First-principles data

tetragonal Si₃Sn (No. 115), (001) biaxial strain, ε = -1.6%; MACE-MPA-0 (machine-learned potential) (remark: without LO-TO splitting); highest zone-center phonon frequency 407 cm-1
gallium arsenide, -0.8% strain applied along the [110] axis; PBE+D3(BJ) (remark: without LO-TO splitting); highest zone-center phonon frequency 271 cm-1; vs observed: unstrained GaAs (F-43m): highest zone-centre phonon = 268.2 cm⁻¹ (far-infrared ellipsometry)
tetragonal Cu₂NBr (No. 115), with the lattice vectors of Cu₂NCl; PBE; calculated band gap 0.00 eV
hexagonal RbAu₄In₆ (No. 187); r2SCAN; density of states within about 0.4 eV of the Fermi level 0.324 states/eV per atom
hexagonal HfTa₃ (No. 187); PBE; density of states within about 0.2 eV of the Fermi level 1.330 states/eV per atom; mean Fermi velocity 3.657 10⁵ m/s
IrMoSe4, sheet; PBEsol; largest spin moment on one atom 0.835 μB
orthorhombic AgLi₃O₈ (No. 38); PBE+D3(BJ); calculated band gap 0.00 eV
monoclinic Ag₃In₃SnSb (No. 6), (010) biaxial strain, ε = -1.2%; PBE; density of states within about 0.2 eV of the Fermi level 0.373 states/eV per atom; energy relative to the unstrained cell 0.400 meV/atom; mean in-plane stress, positive in tension -0.205 GPa